KYF4 (R-3m), (11-20) surface, 7.9 Å film | rev-vdW-DF2 | electron affinity (EA): 1.7 eV
ZnTe (F-43m), (110) surface, 6.6 Å film | HSE06 | electron affinity (EA): 3.3 eV; vs lab value: ZnTe (F-43m): electron affinity = 3.5 eV (300 K)
monoclinic Hf2TiS6 (C2/m), 2D form, 2L | PBE | electron affinity (EA): 5.7 eV
cubic ZnS(1 1 0) surface, slab thickness = 5.7 Å | LDA | electron affinity (EA): 3.9 eV; vs lab value: electron affinity = 3.8 eV ((110) face, photoemission ionisation energy minus band gap)